Simulation summary

| Crystal | Symmetry | Case | Method | Calculated band-gap energy [eV] | experiment |
|---|---|---|---|---|---|
| C50H60N4S2 | P-1 | - | SCC-DFTB+LJ (tight binding) | 0.75 | - |
| Ti2Ta2S5Se3 | P3m1 | under an applied pressure of 3 GPa | HSE06+D3(BJ) | 0.00 | - |
| MoRu5 | Cmmm | - | LDA | 0.00 | - |
| V4Fe5Ga | P4/mmm | - | PBEsol+DMFT | 0.00 | - |
| intermetallic TiNbZn4 | F-43m | - | PBEsol+DMFT | 0.00 | - |
| lanthanum molybdenum oxide (La2MoO6) | I-42m | - | HSE06 | 4.92 | band gap = 3.65 eV (powder, absorption edge from reflection spectrum) |
| Cs2SnCl4I2 | I4/mmm | - | evGW0@r²SCAN | 3.88 | - |
| CrGa3 | I4/mmm | on the lattice of CrAl3 | HISS | 0.00 | - |